With r2SCAN, we obtain for CoNi₃Si₈ (cobalt nickel silicide) (space group P4/mmm, no. 123) a N(E) within ~0.4 eV of EF of 0.158 states/eV per atom.
Calculations on CuH₄CoO₄ (space group P1̄, no. 2) with rVV10 yield a cell parameter a of 3.302 Å, a unit-cell edge length b of 4.613 Å, a c lattice constant of 5.499 Å, a volumetric mass density of 3.816 g/cm³, a nearest-neighbor distance averaged over all atoms of 1.188 Å and a smallest first-neighbour distance of copper of 1.996 Å.
Calculations on TiReS₄ (titanium rhenium sulfide) (space group P6̄m2, no. 187) (P = 4 GPa) with rev-vdW-DF2 yield a V/N of 16.5 Å³/atom.
With r2SCAN, we obtain for TaWN₂ (tantalum tungsten nitride) (space group Pmm2, no. 25) ((001)-plane biaxial strain: +1.5%) a V/N of 10.7 Å³/atom.
With r2SCAN, we obtain for TiNb4VN6 (space group P3m1) a N(E) within ~0.4 eV of EF of 0.527 states/eV per atom.
With PBEsol, we obtain for rock salt yttrium antimonide a N(E) within ~0.2 eV of EF of 0.148 states/eV per atom.
With BLYP, we obtain for intermetallic FeNi (space group R3̄m, no. 166) a N(E) within ~0.2 eV of EF of 0.842 states/eV per atom, a ⟨vF⟩ of 3.682 10⁵ m/s, a spin polarization P close to the Fermi level of -54.74 % and a maximum spin magnetic moment on a single atom of 2.429 μB. Experimentally, Fe0.5Ni0.5 (alloy, Fm-3m) has an ordered moment of 2.54 μB (single crystal, for Fe, 300 K, disordered, neutron scattering).
Calculations on ordered Cs₀.₅Na₀.₅I (space group P3̄m1, no. 164) with HSE06@PBE yield a calculated smallest direct gap of 4.426 eV.
Calculations on MgZn2O3 (space group Cm) with GLLB-SC yield a calculated bandgap energy of 3.54 eV. As measured, MgZn2O3 (alloy, P63mc) has a band gap of 3.99 eV (film, optical transmission).
Calculations on Sr₂NiTeO₆ (space group I4/m, no. 87) (ε_[001] = +1%, uniaxial) with PBE+U (remark: not the ground state) yield a maximum spin magnetic moment on a single atom of 1.827 μB.
Calculations on Cu2PbPAs (space group P4mm) (at 2 GPa) with PBE yield a N(E) within ~0.2 eV of EF of 0.353 states/eV per atom.
Calculations on Si₄C₃Ge (space group Amm2, no. 38) with r2SCAN yield a V/N of 12.6 Å³/atom.